First-principles data

[DFT-LDA] MoSe3TeTi in No. 11: volume = 21.0 Å³/atom
[DFT (r2SCAN)] BaO6SrZr2 in No. 44, P = 4 GPa: volume = 14.1 Å³/atom
[PBE+U] Ca2O8Si2V in No. 100: volume = 13.5 Å³/atom
[non-SCC DFTB (tight binding)] silica in No. 119, +1.5% (100) biaxial strain: volume = 20.3 Å³/atom; vs experiment: unstrained SiO2 (P3221): volume = 12.56 Å³/atom (diffraction)
[DFT (PBEsol)] ScCu2AlO4 in P312: volume = 11.2 Å³/atom
[PBE+D3(BJ)] Hf5S6Se4 in Cm, -1% biaxial strain in the (001) plane: volume = 22.4 Å³/atom
[PET-OMat-S (machine-learned potential)] GeO6Si2 in No. 5, +3% (001) biaxial strain: volume = 14.3 Å³/atom
[DFT (PBEsol)] CoHf2NiSi2 in No. 160, uniaxially strained by -0.5% along [0001]: volume = 15.6 Å³/atom
[DFT (PBEsol)] silver indium sulfide in No. 166: volume = 19.1 Å³/atom; vs experiment: volume = 19.76 Å³/atom (diffraction)
[CHGNet 0.3.0 (machine-learned potential)] AlBiLiNbO6 in No. 6 (remark: doubtful: it relaxed to a cell whose proportions differ from the given one's by over 8%): volume = 12.7 Å³/atom
[r2SCAN+D3(BJ)] NbMoS4 in P-3m1, -0.8% biaxial strain in the (0001) plane: volume = 18.4 Å³/atom
[DFT (PBE)] PbSeSnTe in No. 123: volume = 31.7 Å³/atom